With DFT-HSE06, we obtain for SrBeCm2O5 in I4/mcm a calculated bandgap energy of 4.84 eV.

Calculations on TlInBr2 in Amm2, no. 38 with DFT-r2SCAN yield a calculated bandgap energy of 1.83 eV.

Calculations on NiAsSe in P2_13, no. 198 with DFT-PBE yield a calculated bandgap energy of 0.00 eV.

Calculations on BiSe2 in C2/m with HSE06+D3 yield a calculated bandgap energy of 1.34 eV.

With DFT-HSE06, we obtain for lithium metaarsenate in R3c, no. 161 (no spin) a calculated bandgap energy of 3.53 eV.

Calculations on dibarium silicide in Pnma, no. 62 with DFT-HSE06 yield a calculated bandgap energy of 0.31 eV.

Calculations on NbS2Br2 in C2/m, no. 12 with HSE06+D3 yield a calculated bandgap energy of 2.32 eV.

Calculations on Li5CuS3 in I-4m2, no. 119 with an optimally tuned hybrid with spin-orbit coupling yield a calculated bandgap energy of 4.08 eV.

Calculations on W7Al in Im-3m with DFT-r2SCAN yield a calculated bandgap energy of 0.00 eV.

Calculations on SiBPO6 in P1, no. 1 (start: r²SCAN) with GW (G0W0 from r²SCAN) yield a calculated bandgap energy of 10.07 eV.

With DFT-HSE06, we obtain for KAuI2 in I4/mcm a calculated bandgap energy of 3.73 eV.

Calculations on PbBiO2Cl in Cmcm with DFT-HSE06 yield a calculated bandgap energy of 3.16 eV. In the lab, PbBiO2Cl (Cmcm) shows an optical gap of 2.45 eV (at an unstated temperature, by diffuse reflectance, on a powder).

With DFT-PBE, we obtain for CeCu2P2 in I4/mmm, no. 139 a calculated bandgap energy of 0.00 eV.

With DFT-HSE06, we obtain for LuCuTe2 in P3m1 a calculated bandgap energy of 1.24 eV.

With HSE06 with spin-orbit coupling, we obtain for LiThFeH5 in Imm2, no. 44 a calculated bandgap energy of 0.91 eV.

With DFT-r2SCAN, we obtain for Ca5LaAu2 in Pmc2_1, no. 26 a calculated bandgap energy of 0.00 eV.

With DFT-HSE06, we obtain for Cd2SnSe4 in Imma, no. 74 a calculated bandgap energy of 0.26 eV.

With r²SCAN+rVV10, we obtain for NaGaSeS in Cc, no. 9 a calculated bandgap energy of 2.78 eV.

With DFT-HSE06, we obtain for Na2WO4 in Fddd a calculated bandgap energy of 5.92 eV.

With DD-r²SCANH, we obtain for Ca2CoH5 in I4mm, no. 107 a calculated bandgap energy of 1.39 eV.

With HSE06+D3, we obtain for diamminenickel(II) iodide in Imm2, no. 44 a calculated bandgap energy of 2.97 eV.

With DFT-HSE06, we obtain for ScTeI in Pmmn, no. 59 a calculated bandgap energy of 1.45 eV.

With GW (G0W0 from r²SCAN), we obtain for YP5 in P21/m a calculated bandgap energy of 0.78 eV.

Calculations on TlLuMgS3 in P2_1/m, no. 11 with DFT-HSE06 yield a calculated bandgap energy of 2.10 eV.